## LaSbO4 [Pbcn], (010) surface, 6.5 Å film
DFT (r2SCAN) results
ionization potential: 5.6 eV

## KLaTi2O6 [P4/mmm], Hf substituting for La, 1 in 4
DFT (r2SCAN) results
remark: doubtful: the cell's symmetry or starting geometry may have kept it from a lower structure
substitution energy: 3.4 eV

## ZrSiC<sub>2</sub> [R3m], (11-20) surface plane, 9.9 Å thick layer
PET-OMAD-S (machine-learned potential) results
surface energy: 1.2 J/m2

## α-plumbous fluoride
DFT (r2SCAN) results
lattice constant a: 6.408 Å
lattice constant b: 3.879 Å
lattice constant c: 7.664 Å
density: 8.549 g/cm³
mean distance to the nearest neighbour: 2.441 Å
shortest distance between two atoms: 2.436 Å
lab value: a = 6.447, b = 3.902, c = 7.651 Å (cotunnite (alpha), powder, 300 K, Pnma setting, x-ray diffraction, on the paper's own axes), density 8240 kg/m³ (orthorhombic, 298 K)

## YTiO3 [R3c]
optB88-vdW results
density of states within about 0.4 eV of the Fermi level: 0.423 states/eV per atom
largest spin moment on one atom: 0.822 μB
lab value: YTiO3 (Pnma): ordered moment 0.753 μB (for Ti, 2 K, neutron powder diffraction)

## InAlS3 [Cm], sheet, 1 layer
PBE+D3(BJ) results
hole mass (harmonic mean over directions): 0.511 m_e

## face-centered cubic elemental magnesium, (311) surface plane, 9.5 Å thick layer
DFT (r2SCAN) results
work function: 3.7 eV
lab value: Mg (P63/mmc): work function 3.7 eV (photoelectric)

## α-quartz germanium(IV) oxide [P3<sub>2</sub>21], (0001) surface plane, 7.7 Å thick layer
DFT-PBE results
electron affinity: 5.6 eV

## GaAl4Sb5 [Imm2], (010) surface, 10.9 Å film
HSE06@PBE results
calculated band gap: 1.1 eV
lab value: Al0.8Ga0.2Sb (alloy, F-43m): band gap 1.49 eV (300 K, cast ingot, p-type 8.6e17 to 2.8e18 cm-3, optical)

## Bh CoPt [P-6m2], (11-20) surface plane, 8.0 Å thick layer
DFT-PBEsol results
density of states within about 0.2 eV of the Fermi level: 1.360 states/eV per atom
spin polarisation near the Fermi level: -74.54 %
largest spin moment on one atom: 2.011 μB

## Mg<sub>2</sub>SnBr<sub>6</sub> [C2/m], 2D sheet, 2-layer slab
PBE+D3(BJ) results
cleavage energy: 0.2 J/m2

## metallic silver (Ag) [R-3m], (0001) surface plane, 7.3 Å thick layer
DFT-PBE results
remark: doubtful: the k-mesh, or the interpolation on it, may be too coarse
work function: 4.6 eV
lab value: Ag (Fm-3m): work function 4.6 eV